Calculated properties

Calculations on Ge2MoO6 in C2/c, monoclinic with HSE06, on the structure from r2SCAN+U+rVV10 yield a high-frequency dielectric constant ε∞ of 3.71.

Calculations on MoPd8 in I4/mmm with r2SCAN yield a shear modulus of 69 GPa and a Young's modulus E of 187 GPa.

Calculations on Ag2GeTeS2 in Imm2 with r2SCAN+rVV10 yield a cell volume per atom of 24.8 Å³ per atom.

With r2SCAN, we obtain for the (31-1) face of Cu3Pd4 in C2/m, monoclinic a surface formation energy of 1.53 J/m2.

Calculations on BaAg2SnS4 in I222 with HSE06 yield a computed band gap of 1.39 eV. As measured, it has a band gap of 1.77 eV (powder, UV-Vis-NIR diffuse reflectance).

With HSE06, we obtain for Ga4HgP4Se in Cm, monoclinic a magnetic moment per atom of 0.00 Bohr magnetons per atom.

With r2SCAN, we obtain for the (012) face of CdAg6Mg in Pmm2, orthorhombic a surface formation energy of 0.97 J/m2.

With HSE06, we obtain for SrWN3 in P1 a computed band gap of 1.98 eV.